First-principles data

r²SCAN predicts that IrZn7Ge8As12P4 [P1] has a magnetization M of 0.0 μ_B/atom.

r²SCAN predicts that NdFe₂Ge₂ [I4/mmm] (remark: 4f moments left out) has a magnetization M of 1.1 μ_B/atom. As measured, it has a saturation moment per atom of 0.64 μB (in a saturating field, along c, 2 K, SQUID magnetisation at 55 kOe).

a photovoltaic cell's simulation (drift-diffusion, with HSE06's gap and AMSET on r2SCAN's bands) predicts that Sr₃Ga₂As₄ [C2/c] (light: sun, lifetime: 1, gap: HSE06, bands: semilocal) has a solar cell efficiency of 12.1 %, an open-circuit voltage (V_OC) in sunlight of 0.65 V, an I_sc per watt of incident sunlight of 256 mA/W and a fill factor under solar illumination of 73 %.

HSE06 predicts that Cu₂GeSe₃ [Cc] has a theoretical E_g of 0.5 eV. In experiments on it, the band gap is 0.81 eV (300 K, optical absorption edge).

GGA-PBEsol gives Sc₂MgN [P6₃/mmc] a cell volume per atom of 17 Å³/atom.

r²SCAN gives Sc₅MgIn₃ [P6₃/mcm] a cell volume per atom of 23 Å³/atom.

r²SCAN gives LiNbO3-type MgTiO3 [R3c] a cell volume per atom of 10 Å³/atom. In experiments on MgTiO3 (R-3), the volume is 10.25 Å³/atom (diffraction).

r2SCAN+rVV10 predicts that the (101̄0) facet of AuAlS₂ [P6₃/mmc] has a surface energy of 0.6 J m-2.

HSE06 predicts that PdBr [R3̄m] has a theoretical E_g of 0.0 eV.

r²SCAN gives Ca₁₂OsV₇O₃₂ [P1] a calculated density of 3.88 g/cm³, an energy relative to competing phases of 23 meV/atom and a cohesion energy of 5.97 eV/atom.

r2SCAN+rVV10 gives CeSi [Pnma] (remark: the magnetic order is undecided) a magnetization M of 0.0 μ_B/atom. In the lab, it shows a saturation moment per atom of 0.875 μB (orthorhombic FeB-type, single crystal).

r2SCAN+rVV10 gives CsMgI₃ [P6₃/mmc] a B_0 of 15 GPa.

HSE06 predicts that zinc-blende AlSb has a formation enthalpy of -0.3 eV/atom. In experiments on it, the formation enthalpy is -50.4 kJ/mol (zincblende, 298.15 K).

r²SCAN predicts that Cl at an interstitial site in HfTaC₂ [R3̄m] has a difference in total cell magnetic moment (with minus without one interstitial Cl atom) of 0.00 μ_B.

r²SCAN predicts that Ba₁₂La₈Ti₇SnNb₈O₆₀ [P3m1] has a calculated density of 6.30 g/cm³, an energy relative to competing phases of 32 meV/atom and a cohesion energy of 6.60 eV/atom.

r²SCAN predicts that NdPd₃Si₂ [C2/m] (remark: 4f moments left out) has a magnetization M of 0.0 μ_B/atom.